KGaGeS4 (I-4) by PBEsol => calculated smallest direct gap 2.802 eV
RuAuZnSn intermetallic (F-43m, cubic) by MACE-MPA-0 (machine-learned potential) (remark: doubtful: the cell is unstable against strain in DFT) => elastic constant C11 110.6 GPa, elastic constant C12 137.0 GPa, elastic constant C44 23.93 GPa
Ge6SiC (R3m, rhombohedral) by HSE06 => volume 20 Å³ per atom
Ga5P2As2Sb (I-4m2, tetragonal) by SCAN => calculated smallest direct gap 0.657 eV
TiTaC2 (titanium tantalum carbide) (R3m, rhombohedral) by HSE06 => calculated band gap 0.0 eV
Ti4PtLi intermetallic (P4/mmm, tetragonal) by PBEsol (remark: without LO-TO splitting) => top optical phonon 390 cm⁻¹
Sn4S3Se (Pmmm) by PET-OMat-S (machine-learned potential) => highest zone-centre vibration of the computed cell 201.1 cm⁻¹
Sr2ZnPAs (Cmc2_1, orthorhombic) by PBEsol => mean electron mass 0.14 electron masses
chromium disilicide (CrSi2) (P4/mmm, tetragonal) by HSE06 (remark: not the ground state) => net moment 0.6 μB per atom
CsMgAgSe2 (cesium magnesium silver selenide) (Cmme, orthorhombic) by optPBE-vdW => mean electron mass 0.32 electron masses
tetragonal TaNi3, (100) plane strained biaxially by -1.2% by r2SCAN+SOC => density of states within about 0.2 eV of the Fermi level 0.370 states/eV per atom, mean Fermi velocity 4.460 10⁵ m/s, energy relative to the unstrained cell 3.371 meV/atom, mean in-plane stress, positive in tension -3.789 GPa
ScAgGa intermetallic (P-6m2, hexagonal) by LDA => energy of formation -0.5 eV per atom
zirconium monosilicide (ZrSi) (Fm-3m, cubic) by r2SCAN-L => volume 20 Å³ per atom [experiment: ZrSi (Cmcm): volume 17.49 Å³/atom (diffraction)]
NbCu2Al3 intermetallic (P4/mmm, tetragonal), keeping the NbPd2Al3 lattice by PBEsol => density of states within about 0.2 eV of the Fermi level 0.416 states/eV per atom, Drude plasma energy (mean over directions) 5.179 eV, Drude plasma energy (in the basal plane) 5.180 eV, Drude plasma energy (along c) 5.178 eV, resistivity times mean free path, ρλ (mean over directions) 11.47 10⁻¹⁶ Ω m², resistivity times mean free path, ρλ (in the basal plane) 11.37 10⁻¹⁶ Ω m²
Y2MnV3Al4C2 (Fmmm) by r2SCAN (remark: not the ground state) => net moment 0.3 μB per atom
Mn5S2Te3 (R3m, rhombohedral), keeping the Zn5S2Te3 lattice by PBEsol => net moment 2.2 μB per atom
Cd3Ir2Ag intermetallic (P4/mmm, tetragonal) by HSE06 => volume 17 Å³ per atom
HfPd2 (Fddd) by r2SCAN => energy of formation -0.8 eV per atom
Sr3PtO4 (strontium platinum oxide) (I4/mmm, tetragonal) by LDA (remark: doubtful: it includes the strain energy of another functional's geometry) => energy of formation -2.7 eV per atom
Rb2SrIn intermetallic (P4/mmm, tetragonal) by HISS+SOC => lowest optical phonon at the zone centre (negative if imaginary) 27.12 cm⁻¹
Ca2Mg2Au4AlGa (C222, orthorhombic) by WC => energy of formation -0.6 eV per atom
scandium disilicate (Sc2Si2O7) (P2_1/c, monoclinic) by PBEsol => static permittivity 11
RhIrCu4 (P4/mmm) by r2SCAN+SOC => density of states within about 0.2 eV of the Fermi level 0.836 states/eV per atom
Pd4Ni intermetallic (I4/mmm, tetragonal), uniaxial strain ∥ [110]: +2%, transverse dimensions constant by r2SCAN-L => net moment 0.4 μB per atom
InAsSnS (R3m, rhombohedral) by PET-OMat-S (machine-learned potential) (remark: without LO-TO splitting) => top optical phonon 220 cm⁻¹
palmierite-type Ba3Nb2O8 (R-3m, rhombohedral) by LDA (remark: doubtful: it includes the strain energy of another functional's geometry) => energy of formation -3.2 eV per atom
P2OS2 (Cmc21) by r2SCAN (remark: doubtful: it includes the strain energy of another functional's geometry) => energy of formation -0.5 eV per atom
Zr3Ti6CN2 (C2/m, monoclinic) by r2SCAN => density of states within about 0.4 eV of the Fermi level 0.653 states/eV per atom, highest zone-centre vibration of the computed cell 652.8 cm⁻¹, energy of mixing from ZrTi2N and ZrTi2C in the Cmmm structure -3.284 meV/atom
NbMoPd intermetallic (P4/nmm, tetragonal), (001) plane strained biaxially by +2% by PBEsol => lowest optical phonon at the zone centre (negative if imaginary) 97.33 cm⁻¹
CaMg2P2O8 (R-3, rhombohedral) by PBEsol => bulk modulus 84 GPa
ScInAl2N4 (C2/m) by MACE-MPA-0 (machine-learned potential) (remark: without LO-TO splitting) => top optical phonon 624 cm⁻¹
SrCu4Ag (F-43m) by r2SCAN => resistivity at 300 K 22 μΩ cm